crystal	symmetry	functional	G_iso [GPa]	E (polycrystalline average) [GPa]	Poisson's ratio (polycrystalline average)	single-crystal elastic constant C11 [GPa]	single-crystal elastic constant C12 [GPa]	single-crystal elastic constant C13 [GPa]	experiment
AlB2-type ZrB₂	No. 191	rVV10	225	511	0.137	551	58.4	122	shear modulus 220 GPa (ceramic, >95% dense), Young's modulus 500 GPa (ceramic, 298 K), Poisson's ratio 0.15 (hexagonal), C11 567.8 GPa (single crystal, 300 K), C12 56.9 GPa (single crystal, 300 K), C13 120.5 GPa (single crystal, 300 K)